At the PBE level, a slab cut parallel to the (001) plane of Ru2Al3 (approximately 7 Å thick, with Ge on the outermost Al sites) shows a work function of 4.40 eV. At the revTPSS level, a neutral Te-on-Se antisite (next to 3 Bi and 3 Sb) in a sheet of Bi2Sb2Se3Te3 (20-atom cell) (remark: doubtful) shows an electron affinity of 4.87 eV. At the PBE level, dihafnium sulfide (space group P63/mmc) shows a density of states within about 0.2 eV of the Fermi level of 0.435 states/eV per atom. According to PBEsol, the (0001) surface of hexagonal diamond Si (space group P63/mmc) (6.3 Å film, hydrogen-capped) has a distance between the film's outermost nuclei other than H of 3.901 Å and a shortest distance between two atoms other than H of 2.340 Å. At the PW91 level, Hf2TiC3 (space group P2/m) shows a density of states within about 0.4 eV of the Fermi level of 0.150 states/eV per atom. At the r2SCAN level, a lithium-on-sodium substitution (LiNa) in sodium lanthanum titanate (space group I-42m) (1 in every 4 substituted) shows a lattice constant a of 5.422 Å, a lattice constant c of 7.807 Å, a mean distance from the doped site to its 12 nearest neighbours of 2.728 Å and a change in volume per atom of -0.445 %. According to PBEsol, titanium nitride(001) surface (thickness t = 10.5 Å) has a surface energy of 1.50 J/m2. According to EAM (force field), Al3Au (space group Pm-3m) has a volume of 16.8 Å³/atom. According to PBEsol, Sc3In2N5 (space group Immm) (remark: doubtful) has a static permittivity of 45.3. At the PBE level, geversite (platinum diantimonide) shows a lattice constant a of 6.551 Å, a density of 10.36 g/cm³, a mean distance to the nearest neighbour of 2.716 Å and a shortest distance between two atoms of 2.716 Å. As measured, PtSb2 (Pa-3) has a = 6.44 Å and a density of 10.964 g/cm³ (300 K). According to PBE, a neutral tellurium antisite on the sulfur site (TeS) in Cs2Na2TeS (space group P4mm) (supercell of 24 atoms) has a mean outward shift of the defect site's first shell of neighbours of 0.163 Å and a largest shift of a host atom of 0.167 Å. According to PBE, ordered Sn0.25Si0.75(110) surface (space group C2/m) (H-terminated 7.7 Å slab) has an electron affinity of 3.14 eV. According to r2SCAN+D4, an ultrathin sheet of ordered InSe0.5S0.5 (space group R3m) (N = 3 layers) (remark: doubtful) has an ionization energy of 6.06 eV. According to PET-MAD-S 1.6+D3(BJ) (machine-learned potential), ordered SiSe0.5S1.5 (space group Cm) has an energy of formation of -0.74 eV/atom. At the PBEsol level, an antimony-on-tin substitution (SbSn) in HfSnS4 (space group Imma) (1 in every 4 substituted) shows a substitution energy of 0.63 eV. At the LDA level, ordered Al0.5Ga0.5As (space group P4/mmm) shows a volume of 18.3 Å³/atom.